Ba$_{2}$FeNbO$_{6}$ in No. 38, biaxially strained by -0.5% in the (001) plane by DFT-PBE => longest distance from Fe to its first shell of neighbours 2.249 Å, strain normal to the (001) plane 0.284 %
Sr$_{3}$RuMn$_{2}$O$_{9}$ in No. 194 by DFT (r2SCAN) => net magnetic moment 0.0 μB/atom
In$_{2}$CN in No. 166 by rSCAN => density of states within about 0.2 eV of the Fermi level 0.345 states/eV per atom
MgCdZnS3 in P3m1 by MS2 => theoretical smallest direct gap 2.051 eV
TiCrN2 in Imma by PET-OMat-S (machine-learned potential) => bulk modulus 215 GPa
trigonal Te by r2SCAN+D3(BJ)-ATM => volume 35 Å³/atom; vs experimental value: volume = 33.99 Å³/atom (diffraction)
GeZr$_{2}$O$_{6}$ in No. 5, uniaxial strain ∥ [001]: +1% by DFT-PBE => lattice constant a 9.946 Å, lattice constant b 6.052 Å, lattice constant c 6.472 Å, density 2.994 g/cm³, mean distance to the nearest neighbour 1.853 Å, shortest distance from O to its first shell of neighbours 1.774 Å
ZrTiSi$_{4}$ in No. 22, biaxially strained by +2.4% in the (001) plane by DFT (LDA) => density of states within about 0.2 eV of the Fermi level 0.355 states/eV per atom, mean in-plane stress, positive in tension 6.923 GPa
AgAuNi$_{4}$Sn$_{4}$ in No. 6, uniaxial strain ∥ [010]: -2.4% by DFT (LDA) => volume 16 Å³/atom
KScSTe in No. 25 by DFT-PBEsol (remark: doubtful) => hole mass (harmonic mean over directions) 0.663 m_e
MgCdZn2O4 in P3m1, -2% uniaxial strain along [11-20] by DFT-PBE => lattice constant a 3.365 Å, lattice constant c 11.03 Å, density 5.161 g/cm³, mean distance to the nearest neighbour 2.014 Å, shortest distance from Zn to its first shell of neighbours 1.987 Å, longest distance from Zn to its first shell of neighbours 2.031 Å
ScNbCS in No. 160, uniaxial strain ∥ [0001]: -2.4% by r2SCAN+rVV10 => density of states within about 0.2 eV of the Fermi level 0.272 states/eV per atom, mean Fermi velocity 3.498 10⁵ m/s